DFT results

crystal  symmetry  case  method  result  lab value
ScGaAlN3  P3m1, trigonal  -  PBE  lattice constant a 3.284 Å; lattice constant c 15.85 Å  -
ScAgSn  P-62m  -  PBEsol  lattice constant a 7.067 Å; lattice constant c 4.300 Å; density 7.275 g/cm³; mean distance to the nearest neighbour 2.816 Å; mean distance from Ag to its 12 nearest neighbours 3.077 Å  a = 7.082, c = 4.339 Å (293 K, diffraction)
TaWSe4  Pmmn, orthorhombic  -  PBE+D3(BJ)  lattice constant a 3.349 Å; lattice constant b 12.68 Å; lattice constant c 5.808 Å; density 9.165 g/cm³; mean distance to the nearest neighbour 2.552 Å; mean spacing of the layers 6.341 Å  W0.50Ta0.50Se2 (alloy, CdCl2 type, R-3m): density 8.999 g/cm³ (powder, X-ray density)
Si4C3Ge  I-42m, tetragonal  B(C) (site 1 of 2), 1 in every 12 substituted  PBE  lattice constant a 4.706 Å; lattice constant c 9.378 Å; mean distance from the doped site to its 4 nearest neighbours 2.023 Å; change in volume per atom 1.030 %  -
Ti2CN  R-3m, rhombohedral  P(N), 14.3% P doping  PBEsol  lattice constant a 3.044 Å; lattice constant c 14.94 Å; mean distance from the doped site to its 6 nearest neighbours 2.300 Å; change in volume per atom 4.071 %  -
AsP  R3m  -  PBEsol  lattice constant a 3.633 Å; lattice constant c 9.641 Å; density 4.788 g/cm³; mean distance to the nearest neighbour 2.429 Å; shortest distance between two atoms 2.429 Å  -
RbGeCl3  P21/m, monoclinic  -  PBEsol  lattice constant a 5.691 Å; lattice constant b 6.946 Å; lattice constant c 7.840 Å; density 2.952 g/cm³; mean distance to the nearest neighbour 2.529 Å; β of the conventional cell 106.2 °  a = 7.988, b = 6.941, c = 5.8 Å (diffraction, on the paper's own axes)
HfVSi4  Amm2, orthorhombic  -  PBE  lattice constant a 3.605 Å; lattice constant b 3.565 Å; lattice constant c 13.80 Å; density 6.401 g/cm³; mean distance to the nearest neighbour 2.520 Å; shortest distance between two atoms 2.400 Å  -